First-principles data

When VMoSe4 (P-6m2) is calculated with PBEsol+SOC, the magnetic moment is 0.1 μ_B/atom.
When Rh (Im-3m) is calculated with r2SCAN-L, the magnetic moment is 0.6 μ_B/atom.
We ran TPSS on Co1 Cu1 Sn4 (P4/mmm) and found that its density of electronic states g(E) within roughly 0.2 eV on either side of the Fermi level is 0.438 states/eV per atom.
We ran rVV10 on Nb2 Pt1 S4 Se2 (P3m1) and found that its E_form is -0.8 eV atom⁻¹.
We ran PBEsol on Co1 Ge4 Ni1 (R-3m) (at 2.5 GPa) and found that its lowest optical-branch frequency at the BZ center (negative for an imaginary mode) is 77.72 cm-1.
When Al3 As2 In2 Sb3 (R3m) (under biaxial strain of -3% in the (0001) plane) is calculated with HSE06, the calculated direct band gap is 1.028 eV, the strain energy is 21.44 meV/atom and the mean biaxial stress (tension positive) is -4.106 GPa.
We ran PET-OMat-S (machine-learned potential) on As2 B1 Ga1 (R3m) (under biaxial strain of +1% in the (10-10) plane) and found that its cell volume per atom is 19 Å3/atom.
When Au5 Co1 (Cmmm) is calculated with BLYP (remark: not the ground state; doubtful: it includes the strain energy of another functional's geometry), the E_form is 0.2 eV atom⁻¹.
When ZnIn2O4 (R3m) is calculated with SevenNet-l3i5+D3(BJ) (machine-learned potential), the E_form is -1.5 eV atom⁻¹.
When Al1 As2 La1 Ni2 (P-3m1) is calculated with MS0, the E_form is -0.8 eV atom⁻¹.
We ran PBEsol on F6 Hg1 In1 Rb1 (P312) (remark: without LO-TO splitting) and found that its highest Γ-point phonon frequency is 455 cm-1.
When scrutinyite-type SnO2 (under biaxial strain of +1.6% in the (001) plane) is calculated with HSE06, the calculated energy gap is 2.9 eV. As measured, SnO2 (Pbcn) has a band gap of 3.74 eV (film, optical transmission).
When A15 Cr3Si is calculated with r²SCAN (remark: without LO-TO splitting), the highest Γ-point phonon frequency is 430 cm-1.
When As1 Br1 Mg1 Sr1 (P4/nmm) is calculated with MACE-MPA-0 (machine-learned potential), the elastic tensor component C11 is 42.93 GPa, the elastic tensor component C12 is 22.89 GPa, the elastic tensor component C13 is 15.95 GPa, the elastic tensor component C33 is 36.64 GPa and the elastic tensor component C44 is -3.16 GPa.
We ran r²SCAN on Ca3 Co1 O6 (C2/m) and found that its magnetic moment is 0.3 μ_B/atom.
We ran mBEEF on SrSnNb2O8 (C2/m) and found that its E_form is -2.8 eV atom⁻¹.
When Al6 Nb1 Rh4 Ta1 (I4/mmm) is calculated with PET-OMat-S (machine-learned potential), the cell volume per atom is 15 Å3/atom.
When Al1 Ga1 P1 Sb1 (Pmc2_1) is calculated with HSE06, the E_form is -0.4 eV atom⁻¹.
We ran HSE06 on Sc3VO6 (R3) and found that its cell volume per atom is 11 Å3/atom.
When AlTlBiAsTe4 (P2/m) is calculated with PBEsol, the E_form is -0.1 eV atom⁻¹.
We ran r²SCAN on ZnCo2In (P4/mmm) and found that its v_t (polycrystal) is 2.978 km s⁻¹ and its θ_D^el is 419.3 K.
We ran r²SCAN on SrN6 (Fddd) and found that its cell volume per atom is 15 Å3/atom.
We ran PET-MAD-S 1.6 (machine-learned potential) on Al2 As1 Ga2 N3 (P3m1) (at 10 GPa) and found that its cell volume per atom is 12 Å3/atom.
When cubic TiAl3 is calculated with optB86b-vdW (remark: without LO-TO splitting), the highest Γ-point phonon frequency is 348 cm-1.